1. CsKNaUCl6 (F-43m): HISS calculated band gap Eg 3.30 eV
2. MgZnCdS2Se (Cc): HSE06 calculated band gap Eg 3.00 eV
3. HoAsO4 (I41/amd), (1 1 0) surface plane, 7.5 Å film: HSE06 (remark: doubtful) calculated band gap Eg 5.30 eV
4. Au-Ag compound Au3Ag (P-6m2): MS0 calculated band gap Eg 0.00 eV
5. Co-Cu-Al compound Co2CuAl3 (P4/mmm), (1 1 0) surface plane, 8.0 Å film: HSE06 calculated band gap Eg 0.00 eV
6. Rh5Si3 (Pbam), (010) surface, 5.1 Å film: PBEsol calculated band gap Eg 0.00 eV
7. Hf4AlP (hafnium aluminum phosphide) (I422): HISS calculated band gap Eg 0.00 eV
8. Pd-Cu-Sn compound Pd2Cu2Sn (C2/m), (0 1 0) surface plane, 8.0 Å film: r²SCAN+SOC calculated band gap Eg 0.00 eV
9. Mg3Zr2TaZn3Sn3 (P-1): PBEsol calculated band gap Eg 0.00 eV
10. BaVF6 (barium vanadium fluoride) (R-3m), (11-20) surface plane, 11.1 Å film: HSE06 calculated band gap Eg 2.82 eV
11. Ti-Nb-Ru compound TiNb2Ru3 (P4/mmm), (1 1 0) surface plane, 4.3 Å film: HSE06 calculated band gap Eg 0.00 eV
12. SrSiAs2 (I-42d), (1 1 0) surface plane, 5.0 Å film: GW (G0W0 from r²SCAN) calculated band gap Eg 2.65 eV
13. Na2LiRhH6 (sodium lithium rhodium hydride) (Fm-3m), (1 1 0) surface plane, 5.1 Å film: HSEsol calculated band gap Eg 4.33 eV
14. Ti-Ni-Al compound Ti2NiAl3 (P63/mmc), (10-10) surface plane, 8.8 Å film: HSE06 calculated band gap Eg 0.00 eV
15. ScInAl2N4 (scandium indium aluminum nitride) (C2/m), (0 1 0) surface plane, 6.1 Å film: TM calculated band gap Eg 0.69 eV
16. Y3BiTe2 (yttrium bismuth telluride) (C2/m): WC calculated band gap Eg 0.00 eV
17. CaInF6 (calcium indium fluoride) (Fm-3m), (0 0 1) surface plane, 4.3 Å film: HSE06 calculated band gap Eg 0.00 eV
18. perovskite MnTiO3: HSE06 (remark: not the ground state) calculated band gap Eg 2.50 eV
19. Ti-V-Rh compound Ti5VRh6 (Immm), (0 0 1) surface plane, 12.1 Å film: HSE06 calculated band gap Eg 0.00 eV
20. KCO2H (Cmcm), (1 0 0) surface plane, 8.8 Å film: HSE06 calculated band gap Eg 6.30 eV
21. MoW2Ge3Si3 (Amm2): HSE06 calculated band gap Eg 0.00 eV
22. Ta3V2C5 (I4/mmm), (110) surface, 6.5 Å film: PBEsol calculated band gap Eg 0.00 eV
23. SrThBr6 (strontium thorium bromide) (Pmma): HLE17 calculated band gap Eg 1.56 eV
24. CuGa2AsSe2 (Cmc21), (0 1 0) surface plane, 3.4 Å film: vdW-DF calculated band gap Eg 1.67 eV
25. NaLiTa2S4 (sodium lithium tantalum sulfide) (P-3m1): r²SCAN+D3(BJ)-ATM calculated band gap Eg 0.80 eV
26. Ti3VCN3 (R3m), (11-20) surface plane, 5.9 Å film: HSE06 calculated band gap Eg 0.00 eV
27. HfTiCu (I4mm), (110) surface, 10.7 Å film: r²SCAN calculated band gap Eg 0.00 eV
28. Ag4Al7 (C2/m), (001) surface, 13.1 Å film: HSE06 calculated band gap Eg 0.00 eV
29. wolframite-type MgWO4 (P2/c): RS-DDH calculated band gap Eg 5.48 eV; vs observed: band gap = 4.95 eV (77 K, excitation threshold of thermally stimulated luminescence)
30. full-Heusler Rh2NiSn, (1 1 0) surface plane, 8.6 Å film: HSE12 calculated band gap Eg 0.00 eV
31. TaGaOBr3Cl (P1): M05 calculated band gap Eg 3.23 eV
32. Fe-Ir compound Fe2Ir (C2/m), (0 0 1) surface plane, 11.7 Å film: HSE06 calculated band gap Eg 0.00 eV